DFT results

Formula, Space group, System, Functional, Remark, Highest Γ-point phonon frequency [cm-1], measured
CuPt-ordered GaAlAs2, R3m, -1.5% uniaxial strain along [0001], DFT-PBEsol, without LO-TO splitting, 365, -
trigonal Ge3C, P3m1, -, PET-OMAD-S (machine-learned potential), without LO-TO splitting, 649, -
WMo3S8, Pmm2, -, GFN1-xTB (tight binding), doubtful: it relaxed to a cell whose proportions differ from the given one's by over 8%; without LO-TO splitting, 428, -
fluorite-type NiSi2, -, "(001) biaxial strain, ε_∥ = +2.4%, ε_⊥ = 0", DFT (LDA), without LO-TO splitting, 320, -
monoclinic ordered In0.25Al0.75P0.5As0.5, Pm, under biaxial strain of +2.4% in the (001) plane, DFT-PBE, without LO-TO splitting, 378, -
trigonal ordered Sr0.5Ca0.5MgH4, P-3m1, -, PET-OMat-S (machine-learned potential), without LO-TO splitting, 1506, -
trigonal ordered AlSe0.75S0.25, P3m1, -, PET-OMat-S+D3(BJ) (machine-learned potential), without LO-TO splitting, 464, -
CdIn4As4O, R3m, -, DFT-PBE, without LO-TO splitting, 479, -
tetragonal ordered Mg0.5Zn0.5O, P-4m2, under biaxial strain of -1.2% in the (100) plane, DFT (LDA), doubtful; without LO-TO splitting, 571, -
Sn2GeSi, P-4m2, -1.5% biaxial strain in the (001) plane, GFN1-xTB (tight binding), without LO-TO splitting, 341, -
monoclinic Al4ISe2S, Cm, -, PET-MAD-S 1.6 (machine-learned potential), without LO-TO splitting, 518, -
δ-WN, P-6m2, +1% biaxial strain in the (0001) plane, DFT (LDA), without LO-TO splitting, 498, -
LiFeP, P4/nmm, +3% uniaxial strain along [001], vdW-DF2, without LO-TO splitting, 363, -
hexagonal CsCdBr3, -, uniaxial strain ε = +1% along [0001], DFT-PBEsol, without LO-TO splitting, 182, -
tetragonal Ag2Cu2Al3, I4mm, -, SevenNet-l3i5 (machine-learned potential), doubtful: it relaxed to a cell whose proportions differ from the given one's by over 8%; without LO-TO splitting, 306, -
hcp Rh, -, pressure: 4.5 GPa, DFT-r2SCAN, without LO-TO splitting, 256, -
hexagonal ordered In0.5Ga0.5S, P-6m2, -, PET-OMat-S+D3(BJ) (machine-learned potential), without LO-TO splitting, 329, -
trigonal Cd2HgS2Se, P3m1, -, Stillinger-Weber (force field), without LO-TO splitting, 369, -
HfTi3O8, P-42m, on the lattice of HfZr3O8, DFT-r2SCAN, without LO-TO splitting, 714, -
Pd3Ni5Si8, Cm, -, PET-OMat-S (machine-learned potential), without LO-TO splitting, 411, -
monoclinic GdGaO3, C2/m, -, SevenNet-l3i5 (machine-learned potential), without LO-TO splitting, 668, -
hexagonal WS2, P63/mmc, -, r2SCAN+D3(BJ)-ATM, without LO-TO splitting, 443, "highest zone-centre phonon = 438 cm⁻¹ (at 300 K, by infrared reflectance, on a pressed pellet)"
MoS2, -, "sheet, -1.6% in-plane uniaxial strain perpendicular to the shortest lattice vector", DFT-PBE, without LO-TO splitting, 462, -
rhombohedral ordered InP0.6As0.4, R3m, -, GFN1-xTB (tight binding), without LO-TO splitting, 348, -
trigonal WMo2, P-3m1, under biaxial strain of +3.6% in the (0001) plane, DFT-PBEsol, without LO-TO splitting, 210, -
SnSi3Ge4, Pmm2, +2% biaxial strain in the (001) plane, DFT-PBE, without LO-TO splitting, 378, -
BaAl2TiO6, P4/mmm, -, MACE-MPA-0 (machine-learned potential), without LO-TO splitting, 895, -
InS, -, "sheet, +0.75% in-plane biaxial strain", PET-OMat-S (machine-learned potential), without LO-TO splitting, 271, -
tetragonal Na3PaF8, I4/mmm, uniaxial strain ε = +1.2% along [001], DFT-PBEsol, without LO-TO splitting, 531, -
tetragonal B2NAs, P-4m2, -, MACE-MPA-0 (machine-learned potential), doubtful: it relaxed to a cell whose proportions differ from the given one's by over 8%; without LO-TO splitting, 773, -
orthorhombic AgLiTa2O6, Cmmm, -, MACE-MPA-0+D3(BJ) (machine-learned potential), without LO-TO splitting, 882, -
ScAlO3, Cm, -, DFT-PBE, without LO-TO splitting, 775, -